Simulation summary

Crystal & Space group & Case & Method & Remark & Result & lab value \\
\hline
Co2NiRuSi8 (cobalt nickel ruthenium silicide) & P4/mmm, no. 123 & - & PBE & - & density 5.140 g/cm³; mean distance to the nearest neighbour 2.339 Å; lattice constant a 5.420 Å; lattice constant c 5.524 Å; mean distance from Ni to its 8 nearest neighbours 2.369 Å; mean distance from Co to its 8 nearest neighbours 2.328 Å & - \\
SiO2 & - & (100) film, about 13 Å thick & HSE06@PBE & - & calculated smallest direct gap 6.533 eV & - \\
Ge6SiC & P3m1 & (11-20) surface, 9.5 Å film & r2SCAN & doubtful: it includes the strain energy of another functional's geometry & surface energy 0.83 J/m2 & - \\
IrPd2NiGe2 (iridium palladium nickel germanide) & P-4m2, no. 115 & (001) facet, 19.1 Å thick & PBEsol & - & mean distance to the nearest neighbour 2.454 Å; distance between the film's outermost nuclei 16.94 Å; shortest distance between two atoms 2.415 Å & - \\
GaBP2 & P-4m2 & Cd substituting for Ga, 1 in 8 & PBE & - & substitution energy 1.67 eV & - \\
InGaZnO4 (IGZO) & R3m, no. 160 & (11-20) facet, 8.2 Å thick & r2SCAN & - & calculated smallest direct gap 2.046 eV & bulk InGaZnO4 (R-3m): band gap = 3.27 eV (powder, optical gap) \\
(110)-oriented Heusler NbRu2Al surface & - & 6.4 Å thick & SevenNet-l3i5 (machine-learned potential) & - & surface energy 2.28 J/m2 & - \\
MgZnF4 & P-421m & Sb substituting for Zn, 1 in 4 & PW91 & - & net spin moment of the cell 1 μB; largest spin moment on one atom 0.323 μB & - \\
Cs2AgAuI3Cl3 & Fmm2, no. 42 & - & LDA & doubtful: it includes the strain energy of another functional's geometry & energy of mixing from Cs2Au2I3Cl3 and Cs2Ag2I3Cl3 in the Fmm2 structure 9.468 meV/atom & - \\
(100)-oriented alpha-LiSiNO surface & - & 10.4 Å thick & PBEsol & - & surface energy 1.67 J/m2 & - \\
ordered Ga0.5Al0.5N & Pmc2_1, no. 26 & - & PET-MAD-S 1.6 (machine-learned potential) & - & volume 10.9 Å³/atom & - \\
Al2O3 & - & (0001) film, about 9 Å thick, with Sc for the outermost Al & PBEsol & - & mean distance to the nearest neighbour 1.847 Å; height between the outermost atoms 7.778 Å; distance from a replaced site to the nearest atom of the rest of the film 1.884 Å & - \\
Ba2ZrTiO6 & P4mm & N substituting for O (next to 1 Ti and 1 Zr), 16.7% N & PBE0 & doubtful & calculated widest gap near the Fermi level 1.917 eV & undoped Ba2ZrTiO6 (alloy, Pm-3m): band gap = 3.3 eV (diffuse reflectance) \\
In2PAs & I-42d & (110) surface, 4.3 Å film & PBE & - & mean distance to the nearest neighbour 2.549 Å; distance between the film's outermost nuclei 2.834 Å; shortest distance between two atoms 2.514 Å & - \\
ordered Bi2Te2.5S0.5 & - & 2D slab & r2SCAN & doubtful: it includes the strain energy of another functional's geometry & energy of mixing from Bi2Te3 and Bi2S3 as such sheets 19.88 meV/atom & - \\
(001)-oriented intermetallic Cu2Zn surface & Cmcm, no. 63 & 3.7 Å thick & revPBE+D3(BJ) & - & calculated band gap 0.00 eV & - \\
Hf2ZrTiO8 (hafnium zirconium titanium oxide) & I-4, no. 82 & - & PW91 & doubtful: it includes the strain energy of another functional's geometry & energy of mixing from Zr3TiO8 and Hf3TiO8 in the I-42m structure 0.260 meV/atom & - \\
(11-20)-oriented ordered W0.5Mo0.5N surface & P3m1, no. 156 & 5.8 Å thick & PBE & - & electron affinity 4.03 eV & - \\
CuI (copper(I) iodide) & P3m1, no. 156 & - & PBE+D3(BJ) & - & calculated band gap 1.63 eV & CuI (F-43m): band gap = 3.0 eV \\
CsHgF3 (cesium mercury fluoride) & P4/mmm, no. 123 & neutral V_Hg defect, -1.2% biaxial strain in the (001) plane, 30-atom supercell & HSE06 & doubtful: the moment doesn't fit the electron count, so bands are partly filled on this k-mesh & calculated widest gap near the Fermi level 2.820 eV; calculated gap between filled and empty levels 0.000 eV; net spin moment of the cell 1 μB; largest spin moment on one atom 0.173 μB & - \\
intermetallic AgAl4 & P-6m2, no. 187 & Si_Al defect (site 3 of 5), 1 in every 32 substituted & PBEsol & - & lattice constant a 2.866 Å; lattice constant c 22.85 Å; mean distance from the doped site to its 12 nearest neighbours 2.838 Å; change in volume per atom -0.425 % & - \\
(010)-oriented ordered NbAs0.5P0.5 surface & Imm2, no. 44 & 6.9 Å thick & PBE & - & mean distance to the nearest neighbour 2.515 Å; distance between the film's outermost nuclei 5.605 Å; shortest distance between two atoms 2.470 Å & - \\
YScN2 (yttrium scandium nitride) & P4/mmm, no. 123 & C_N defect (next to 4 Sc and 2 Y), 1 in every 16 substituted & PBEsol & - & substitution energy 3.86 eV & - \\
tetragonal barium titanate & P4mm, no. 99 & neutral Ti_Ba defect, simulation box of 40 atoms & PBEsol & - & mean outward shift of the defect site's first shell of neighbours -0.050 Å; largest shift of a host atom 0.192 Å & - \\
YAlO3 (yttrium orthoaluminate) & R-3c, no. 167 & - & PBEsol & - & formation energy -3.42 eV/atom & YAlO3 (perovskite, Pnma): formation enthalpy = -1813.4 kJ/mol (298 K) \\
(001)-oriented intermetallic PtSn4 surface & Ccce, no. 68 & 6.4 Å thick & PBEsol & - & mean distance to the nearest neighbour 2.638 Å; distance between the film's outermost nuclei 4.949 Å; shortest distance between two atoms 2.623 Å & - \\
NbWCrN3 & P3m1 & Sb substituting for Nb (site 1 of 2), 25% Sb & PBEsol & - & density of states within about 0.4 eV of the Fermi level 0.501 states/eV per atom; spin polarisation near the Fermi level 10.89 % & - \\
(11-20)-oriented WC-type niobium nitride surface & P-6m2, no. 187 & 7.3 Å thick & PW91 & - & density of states within about 0.2 eV of the Fermi level 0.549 states/eV per atom & - \\
(0001)-oriented hcp gold surface & P6_3/mmc, no. 194 & 4.8 Å thick & PET-OMat-S (machine-learned potential) & - & surface energy 0.62 J/m2 & Au (Fm-3m): mean surface energy = 1.35 J/m² (solid-vapor) \\
(010)-oriented BeCd4Se2Te3 surface & Cm, no. 8 & 8.7 Å thick & rSCAN & - & electron affinity 3.86 eV & - \\
LiFeF4 & Cmmm & (100) surface, 9.7 Å film & PET-OMat-S (machine-learned potential) & not the ground state & surface energy 1.57 J/m2 & - \\
bulk Janus 3R-MoSSe & - & 2D slab, N = 4 layers & LDA & doubtful & electron affinity 5.78 eV & - \\